Calculated properties

- AlInAsSb (11-20) surface (R3m, #160), d<sub>slab</sub> = 4.3 Å: SevenNet-0 (machine-learned potential) surface energy γ 0.28 J/m^2
- WTaS<sub>2</sub>Se<sub>2</sub> (P-6m2, #187), As<sub>S</sub> defect, with 25% arsenic: LDA density of electronic states g(E) within roughly 0.4 eV on either side of the Fermi level 0.460 states/eV per atom
- C54 TiSi2 (Fddd), (100) surface, 7.1 Å film: PBE (remark: doubtful: it includes the strain energy of another functional's geometry) surface energy γ 2.13 J/m^2
- SiC (Imm2, #44), In<sub>Si</sub> defect (site 2 of 3), 1-in-15 replacement: SevenNet-0 (machine-learned potential) substitution energy 1.36 eV
- TlInS2-III (P63/mmc), (11-20) surface, 3.8 Å film: LDA valence band maximum below the vacuum level 5.85 eV
- MoN (P6<sub>3</sub>/mmc, #194): LDA density of electronic states g(E) within roughly 0.4 eV on either side of the Fermi level 0.450 states/eV per atom
- Nb<sub>2</sub>Li<sub>16</sub>N<sub>8</sub>O (R-3, #148): PBEsol calculated maximum gap around the Fermi energy 3.367 eV, calculated HOMO-LUMO energy gap ΔE<sub>HL</sub> 3.367 eV
- Ru<sub>5</sub>Ni<sub>3</sub>Ge<sub>2</sub>Si<sub>2</sub> (Pm, #6): MACE-MPA-0 (machine-learned potential) formation energy per atom -0.30 eV atom⁻¹
- Sn<sub>3</sub>Ge<sub>5</sub>S<sub>4</sub>Se<sub>4</sub> (Pm, #6): rev-vdW-DF2 (remark: doubtful: differences from other cells or methods may come from unequal k-meshes, smearings or other settings) electron effective mass m* 0.33 mₑ
- Bi<sub>2</sub>ZnAlCu<sub>12</sub> (P-6m2, #187): SevenNet-l3i5 (machine-learned potential) volume per atom 14.4 Å3/atom
- beta-FeB (Pnma): PBE density of electronic states g(E) within roughly 0.4 eV on either side of the Fermi level 0.782 states/eV per atom, spin polarisation in the vicinity of the Fermi level -63.08 %, highest spin magnetic moment among all atomic sites 1.198 μ_B [expt.: ordered moment 1.1 μB (for Fe, 4 K, magnetisation)]
- VTi<sub>2</sub>HfO<sub>8</sub> (P-1, #2): PBEsol formation energy per atom -3.03 eV atom⁻¹